tsumoite (bismuth monotelluride) by vdW-DF-cx → net magnetic moment 0.00 μB per atom
Ba$_{3}$Cr$_{2}$O$_{8}$ (barium chromate(V)) in R$\bar{3}$m, #166 by DFT-PBE → formation energy -2.52 eV per atom
K$_{2}$NiAs$_{2}$ in Cmcm, #63 by DFT-PBE → volume 28.4 Å³ per atom [observed: volume 26.32 Å³/atom (diffraction)]
UBe$_{2}$C$_{2}$ in P$\bar{3}$m1, #164 by the learned potential PET-OMATPES (at r²SCAN's structures) → formation energy by a learned potential -0.235 eV per atom, height by a learned potential above the mixture, or above the other try 56 meV per atom, pressure by a learned potential at DFT's cell -3 GPa
MnTeO3 in Pnma by r²SCAN+U+rVV10 → largest atomic moment 4.25 μB, magnetisation 0.00 T, lead of parallel spins over the best other order -20 meV per magnetic atom
Y$_{2}$Ti$_{2}$O$_{5}$Se$_{2}$ in I4/mmm, #139 by DFT-r2SCAN → volume 15.8 Å³ per atom
Heusler Ru$_{2}$TiSn in Fm$\bar{3}$m, #225, temperature: 300 by scattering in proportion to the density of states in r²SCAN with spin-orbit coupling → Seebeck coefficient without doping at 300 K, with scattering in proportion to the density of states 246 μV/K
AlHTe in R$\bar{3}$, #148 by DFT-HSE06 → computed least direct gap 3.81 eV